Task: estimate the G0W0 with spin-orbit coupling result for PbNb$_{2}$O$_{6}$ (P$\bar{3}$1m).
Answer: computed band gap 3.5 eV

Task: estimate the rev-vdW-DF2 result for Sn4Ge4SeS7 (P21).
Answer: volume 23 Å³/atom

Q: What does linear response in r2SCAN give for Sc$_{3}$Bi$_{2}$Se (Fddd)?
A: The electron-phonon coupling λ is 0.28.

Q: What does r²SCAN give for TiNb4O5 (P4/mmm)?
A: The computed band gap is 0.0 eV.

Q: What does r²SCAN give for LaScO$_{3}$ (I4/mcm)?
A: The density is 5.84 g/cm³, the energy above competing phases is 49 meV/atom and the cohesive energy is 7.08 eV/atom.
As measured, LaScO3 (perovskite, Pnma) has a density of 5.786 g/cm³ (from unit-cell volume).

Task: estimate the r²SCAN result for perovskite-type CdGeO$_{3}$(120) surface.
Answer: surface energy 0.9 J/m2

Q: What does r²SCAN give for Hf$_{2}$Nb$_{9}$Tc (C2/m)?
A: The magnetic moment is 0.0 μB/atom.

Q: What does GGA-PBEsol give for Rb$_{2}$NiZn$_{6}$ (P321)?
A: The formation energy is -0.1 eV/atom.

Q: What does Meep, on r2SCAN give for Mo$_{3}$ReC$_{4}$ (P$\bar{6}$m2)?
A: The wire-grid extinction ratio at 365 nm is 49.4 dB and the wire-grid transmittance at 365 nm is 59 %.

Q: What does GGA-PBEsol give for TaSi2 (I4/mmm)?
A: The computed band gap is 0.0 eV.
In the lab, TaSi2 (P6422) shows a band gap of 0 eV (a metal, no gap).

Task: estimate the r²SCAN result for V$_{2}$Ru$_{4}$CuGe (P4/mmm).
Answer: formation energy -0.3 eV/atom

Task: estimate the r²SCAN result for CsCl-type PdCu.
Answer: bulk modulus 174 GPa

Q: What does r²SCAN give for Co8Ir (I4/mmm)?
A: The magnetic moment is 1.8 μB/atom.

Task: estimate the HSE06 result for ZnBe$_{2}$Te$_{3}$ (Cmc2$_{1}$).
Answer: magnetic moment 0.0 μB/atom

Q: What does r²SCAN give for BaIr$_{2}$Be$_{2}$(111) surface (Fddd)?
A: The work function is 2.6 eV.

Q: What does HSE06 give for MnAl$_{3}$Sb$_{3}$Se (R3m)?
A: The largest atomic moment is 4.47 μB and the lead of parallel spins over the best other order is -24 meV per magnetic atom.

Task: estimate the r2SCAN+rVV10 result for Bi5Sb3S12 (R3).
Answer: shear modulus 13 GPa and Young's modulus 30 GPa

Q: What does r²SCAN give for ScNb$_{7}$Ni$_{2}$ (P4/mmm)?
A: The formation energy is -0.1 eV/atom.

Task: estimate the r²SCAN result for hcp Al(10$\bar{1}$0) surface (P6$_{3}$/mmc).
Answer: surface energy 0.9 J/m2
As measured, Al (Fm-3m) has a mean surface energy of 0.98 J/m².

Q: What does r2SCAN+U give for Bi$_{2}$NiMnO$_{6}$ (C2/c)?
A: The density is 8.87 g/cm³ and the energy above competing phases is 15 meV/atom.

Task: estimate the r²SCAN result for AlB2-type YSi$_{2}$.
Answer: formation energy -0.5 eV/atom

Task: estimate the r²SCAN result for the (0001) surface of K3NaBe2F8 (P-3m1) (another cut) (remark: may be polar).
Answer: surface energy 1.2 J/m2

Task: estimate the Boltzmann equation in r2SCAN result for Zn3BeSe4 (I-42m) (temperature: 300).
Answer: mean lattice thermal conductivity in r2SCAN at 300 K 15.2 W/(m K), lattice thermal conductivity in its worst direction at 300 K by the Boltzmann equation in r2SCAN 14.66 W/(m K), ratio of the best direction's lattice thermal conductivity to the worst's at 300 K by the Boltzmann equation in r2SCAN 1.06, mean width of the phonons, as a share of their frequency, at 300 K by the Boltzmann equation in r2SCAN 0.66 % and share of the lattice thermal conductivity that is tunnelling between modes at 300 K by the Boltzmann equation in r2SCAN 0.70 %

Task: estimate the r²SCAN result for ScMgAg2 (Fm-3m).
Answer: resistivity at 300 K of a square wire 8 nm wide in r2SCAN 20.5 μΩ cm